DFT results

NbZr4Zn3 (P4/mmm); PBEsol; bulk resistivity at room temperature: 53.2 uOhm cm
K2Li4BiSb (Pmm2); WC; theoretical E_gap: 0.55 eV
wolframite-type MgMoO4, at 2 GPa; SCAN+rVV10; volume: 10.6 Å³/atom; vs experiment: MgMoO4 (C2/m) at ambient pressure: volume = 13.23 Å³/atom (293 K, diffraction)
TiAu2Al (P63/mmc); PET-OMat-S (machine-learned potential); second-order elastic constant C44: 41.57 GPa; Poisson's ratio (Hill): 0.348; longitudinal wave velocity of the polycrystalline aggregate: 4.184 km/s; aggregate shear-wave velocity VS: 2.019 km/s; Debye temperature from elastic constants: 259.8 K
Na2LaBiTeS3 (Pm); MACE-MPA-0+D3(BJ) (machine-learned potential); volume: 26.0 Å³/atom
FeV (Pm-3m); LDA; magnetic moment: 0.35 μB/atom; vs experiment: saturation moment per atom = 0.41 μB (saturation magnetisation)
AlB4N5 (I-4m2), -2.25% biaxial strain in the (001) plane; HSE06; theoretical E_gap: 4.47 eV
Al3GaS4F4 (P3m1); rVV10; hole effective mass mh* harmonically averaged over directions: 1.883 m_e; Voigt–Reuss–Hill shear modulus: 19.15 GPa; modulus of elasticity (Hill average): 48.82 GPa; second-order elastic constant C11: 96.48 GPa; second-order elastic constant C12: 32.74 GPa; second-order elastic constant C13: 17.62 GPa